- cubic GeS2 [Pa-3]: vdW-DF-cx volume 18.4 A^3/atom [experiment: GeS2 (I-42d): volume = 22.88 Å³/atom (diffraction)]